Calculations on defect chalcopyrite ZnIn$_2$Te$_4$ with r2SCANh yield a total magnetic moment per atom of 0.0 μB/atom.

Calculations on Cs2MgPuO6 (I4/mmm) with r²SCAN yield a total magnetic moment per atom of 0.0 μB/atom.

Calculations on LaCrO3 (R-3c) (double counting: following, kelvin: 600) with PBEsol+DMFT at 600 K yield a magnetic-ion character at the poorer band edge in DMFT, set to 0 if gapless or if a wide band determines the gap of 75 %.

With PBE, we obtain for BaNi2V2O8 (R-3) a maximum local magnetic moment of 1.42 Bohr magnetons, a saturation magnetization of 0.00 T and an E(lowest non-FM order) − E(FM) of -96 meV per magnetic atom. Experimentally, BaNi2V2O8 (R-3) has an ordered moment of 1.55 μB (for Ni, 8 K, neutron powder diffraction).

Calculations on CsLaHf$_2$O$_6$ (Pmc2$_1$) with r²SCAN yield a formation energy of -3.5 eV atom⁻¹.

Calculations on Cs$_2$Lu$_3$F$_{11}$ (I2$_1$3) with a learned potential, on a structure that the potential relaxed and DFT didn't yield a MLIP-relaxed volume (no DFT relaxation) of 22.20 Å³ per atom, a MLFF formation energy E$_{form}$ of the MLFF-optimised structure without DFT re-optimisation of -3.778 eV atom⁻¹ and a ΔE$_{MLIP}$ vs. competing phases (MLIP-relaxed, not DFT-relaxed) of 321 meV/atom.

With r2SCAN+rVV10, we obtain for monoclinic MgRbSe₃Si (Cm) a computed smallest valence-to-conduction band separation at the same k-point of 2.95 eV.

Calculations on Föppl-structure Li$_2$O$_2$ with the RPA on the volume (on PBEsol's orbitals) yield a V$_0$ (RPA) of 8.12 Å³ per atom. As measured, Li2O2 (P63/mmc) has a volume of 8.47 Å³/atom (diffraction).